According to r²SCAN+U, Li3Cr3VO8 (C2/m) has a volume of 9 Å³ per atom.
At the r2SCAN level, ScPt2Ga (Fm-3m) (no spin) shows a volume of 16 Å³ per atom.
At the LDA level, Hf2SeS3 (P3m1) shows a volume of 21 Å³ per atom.
At the r2SCAN level, TlZrTe2 (P6_3/mmc) shows a volume of 31 Å³ per atom.
According to r²SCAN+rVV10, CsMnH3 (R-3m) has a volume of 17 Å³ per atom.
At the r²SCAN+rVV10 level, KNaPb2Se3 (Cc) shows a volume of 32 Å³ per atom.
According to r2SCAN, Sr2Mn2ZnAs2O2 (I4/mmm) has a volume of 18 Å³ per atom.
At the r2SCAN level, ordered In0.5Al0.5SiO3 (Fmm2) shows a volume of 17 Å³ per atom.
At the r2SCAN level, K4MgTe3O12 (R-3m) shows a volume of 14 Å³ per atom.
According to r²SCAN+rVV10, Y2PtTe2 (R-3m) has a volume of 31 Å³ per atom.
At the r2SCAN level, K2MnCl2F4 (I4/mmm) shows a volume of 21 Å³ per atom.
At the r2SCAN level, BaY3H6 (P4mm) shows a volume of 16 Å³ per atom.
When Tl2TeI6 (P21/c) is measured, the volume is 40.12 Å³/atom (diffraction). According to r2SCAN, Tl2TeI6 (P21/c) has a volume of 42 Å³ per atom.
According to r2SCAN, CaPt (Cmcm) has a volume of 23 Å³ per atom.
At the r²SCAN+U level, Li5Mn4O10 (P1) shows a volume of 9 Å³ per atom.
According to r2SCAN, Cs2RuO3 (P-62c) has a volume of 28 Å³ per atom.
At the PBE level, Cs2Te3 (Fmmm) shows a volume of 53 Å³ per atom.
At the r2SCAN level, MnVO4 (I4_1md) shows a volume of 10 Å³ per atom.
When RbB3O5 (P212121) is measured, the volume is 12.75 Å³/atom (diffraction). According to r²SCAN+rVV10, HP-rubidium triborate has a volume of 11 Å³ per atom.
According to PBE, Ba2HgBi2 (Ibam) has a volume of 41 Å³ per atom.
According to r2SCAN, rubidium hexafluoroantimonate (R-3) has a volume of 16 Å³ per atom.
At the r²SCAN+U level, Cs3Mn5O12 (P1) shows a volume of 19 Å³ per atom.
At the r²SCAN+rVV10 level, Cu2GeBr4 (Cmmm) shows a volume of 25 Å³ per atom.
According to r²SCAN+rVV10, LiH6AsO6 (P31c) has a volume of 7 Å³ per atom.